First-principles data

DFT-LDA run on CsRb3Ca4As2Sb2 [I4mm] finished: mean atomic volume = 35.8 Å³/atom
GGA-PBEsol run on Mg5S4Te [#119], (001) plane strained biaxially by +1.5% finished: mean atomic volume = 24.5 Å³/atom
HISS run on SnZr3 [#139] finished: mean atomic volume = 22.5 Å³/atom; vs observed: SnZr3 (Pm-3n): volume 22.31 Å³/atom (diffraction)
r2SCAN+D3(BJ) run on trifluorosilane [#36], external pressure of 1.5 GPa finished: mean atomic volume = 12.2 Å³/atom
HSE run on cubic LaFeO3 [Pm-3m] finished: mean atomic volume = 12.0 Å³/atom; vs observed: LaFeO3 (Pnma): volume 12.10 Å³/atom (50 K, diffraction)
r²SCAN run on Sn7Si [#160], (11-20) plane strained biaxially by -0.75% finished: mean atomic volume = 32.9 Å³/atom
HISS run on SrPt3Al2 [#191] finished: mean atomic volume = 18.1 Å³/atom; vs observed: volume 18.02 Å³/atom (293 K, diffraction)
r²SCAN run on dilithium peroxide [#187], external pressure of 4 GPa finished: mean atomic volume = 7.8 Å³/atom; vs observed: LiO (P63/mmc) at ambient pressure: volume 8.37 Å³/atom (diffraction)
HISS run on TaRh2 [#63] finished: mean atomic volume = 14.8 Å³/atom
PET-MAD-S 1.6+D3(BJ) (machine-learned potential) run on SiTeI [#12] finished: mean atomic volume = 35.4 Å³/atom
rSCAN run on NiCuAl2 [#156] finished: mean atomic volume = 13.1 Å³/atom
HISS run on AgTlSe2 [R-3m], +2.4% biaxial strain in the (11-20) plane (remark: doubtful: the cells may differ in a second way, such as a distortion that only some of them made, so their differences needn't come from the stated change) finished: mean atomic volume = 24.8 Å³/atom; vs observed: unstrained AgTlSe2 (P-31m): volume 28.01 Å³/atom (diffraction)